Benchmark for C36H38 (P-1)

### Volume
| source | value | notes |
|---|---|---|
| r2SCAN+rVV10 | 8.38 Å³/atom | calculated |
| experiment | 8.83 Å³/atom | 133 K, diffraction |